Compound  Symmetry  System  experiment  Method  Remark  Result
Y2ZrO5  Pnma  +2% uniaxial strain along [001]  -  DFT-PBEsol  -  strain energy 2.498 meV per atom; uniaxial stress (+ tensile, − compressive) 3.041 GPa
ordered SnSe0.75Te0.25  P4mm  -  -  DFT-r2SCAN  doubtful: it includes the strain energy of another functional's geometry  E_f -0.35 eV per atom
ordered In0.5Ga1.5O3  Cm  at p = 1.5 GPa  In0.5Ga1.5O3 (alloy, monoclinic beta-Ga2O3 type (dominant), C2/m): band gap = 4.55 eV (film)  DFT-PBEsol  -  calculated lowest direct bandgap 1.826 eV
TiNbC2  Fd-3m  -  -  PET-OMat-S (machine-learned potential)  -  E_f -0.73 eV per atom